Simulation summary

## AlIn3NP3 [Amm2], v_In× defect (next to 1 N), calculated in a cell of 32 atoms
GGA-PBE results
total spin moment per cell: 1.022 μB
maximum local spin moment: 0.387 μB

## AlB2P2As [P3m1]
GGA-PBE results
lowest Γ-point phonon frequency excluding acoustic modes (imaginary reported as negative): 109.4 cm-1
mean high-frequency relative permittivity: 9.966

## Al2NP [R-3m]
revPBE results
density of electronic states g(E) within roughly 0.4 eV on either side of the Fermi level: 0.195 states/eV per atom

## NbKSe2 [P63/mmc], As_Se defect, -2% (0001) epitaxial strain, dopant fraction 1/16
GGA-PBEsol results
remark: doubtful: it includes the strain energy of another functional's geometry
substitutional energy: 1.40 eV

## Au4Al5Zn3 [P-42m], neutral Al vacancy (site 1 of 4), 24-atom cell
GGA-PBE results
average outward breathing displacement of the defect's nearest neighbours: 0.051 Å
largest displacement magnitude among host-lattice atoms: 0.051 Å

## LiI, (110) film, about 10 Å thick, with Ag for the outermost Li
GGA-PBEsol results
VBM depth below vacuum: 5.88 eV

## Bi2Mg2Ca, film, in (11-20) orientation,, about 10 Å thick, with nitrogen in place of the outermost bismuth
revTPSS results
remark: doubtful: so small a gap may close between the k-points
calculated Eg: 0.04 eV

## B20 nickel monosilicide(001) surface [P213], d_slab = 4.5 Å
GGA-PBEsol results
work function Φ: 4.82 eV
expt.: NiSi (Pnma): work function 4.82 eV

## Na3Li3Bi2 [P-6m2]
GGA-PBE results
lattice constant a: 5.184 Å
lattice parameter c: 9.234 Å

## Ti3GeAs4O2 [P1]
GGA-PBE results
volume per atom: 23.5 A^3/atom

## shandite-type Sn2Rh3S2, Fe_Rh defect, dopant: Fe, 16.7%
GGA-PBEsol results
remark: doubtful
density of electronic states g(E) within roughly 0.4 eV on either side of the Fermi level: 0.462 states/eV per atom

## MoZrS3Te [P3m1], Te_Mo× defect, calculated in a cell of 24 atoms
LDA results
remark: doubtful: the average over energy may be far from the value at the Fermi level itself, and can even change the other way
density of electronic states g(E) within roughly 0.4 eV on either side of the Fermi level: 0.567 states/eV per atom

## Si2CGe [P-4m2], As_Ge defect, 1 out of 8
GGA-PBE results
density of electronic states g(E) within roughly 0.4 eV on either side of the Fermi level: 0.166 states/eV per atom

## stishovite (silica), (110) slab, d_slab = 8.9 Å
LDA results
calculated Eg: 3.59 eV
expt.: bulk SiO2 (P42/mnm): optical gap 8.75 eV (single crystal, 290 K, optical absorption threshold)

## thallium arsenic selenide (Tl3AsSe3) [R3m], (11-20) slab, d_slab = 4.9 Å
GGA-PBEsol results
calculated Eg: 1.65 eV
expt.: bulk Tl3AsSe3 (R3m): band gap 1.3 eV

## YScAlN3 [P3m1], (11-20) surface, 8.0 Å film
LDA results
calculated Eg: 0.63 eV